Computed values

rutile titanium dioxide [P4_2/mnm]
functional: r2SCAN
energy relative to the P3121 structure: -140.8 meV/atom

rock-salt lanthanum arsenide [Fm-3m]
functional: PBE+D4
volume: 29 Å³/atom
measured: volume 28.72 Å³/atom (diffraction)

Sn3SiC4 [Amm2], Imm2 order
functional: rSCAN
remark: doubtful: it includes the strain energy of another functional's geometry
formation energy: 0.5 eV/atom

MgCdTe2 [R3m], -0.75% biaxial strain in the (0001) plane
functional: GLLB-SC
hole mass (harmonic mean over directions): 0.322 m_e

MoWSSe3 [P3m1], +3% uniaxial strain along [0001]
functional: GFN1-xTB (tight binding)
remark: doubtful: it relaxed to a cell whose proportions differ from the given one's by over 8%
volume: 19 Å³/atom

NiRuAl6 [P-6m2]
functional: PBE
volume: 15 Å³/atom

Zr4AlPb [P-6m2]
functional: PBE
density of states within about 0.2 eV of the Fermi level: 0.828 states/eV per atom

InGa2As2Sb [Imm2]
functional: PBEsol
lattice constant a: 4.190 Å
lattice constant b: 12.66 Å
lattice constant c: 5.943 Å
density: 5.538 g/cm³
mean distance to the nearest neighbour: 2.516 Å
shortest distance from Sb to its first shell of neighbours: 2.637 Å